Cd(CH4N2S)2(SCN)2·2H2O (P-1): calculated and measured properties

Volume: calculated: r2SCAN+rVV10 11.61 Å³/atom | lab: 12.27 Å³/atom (293 K, diffraction)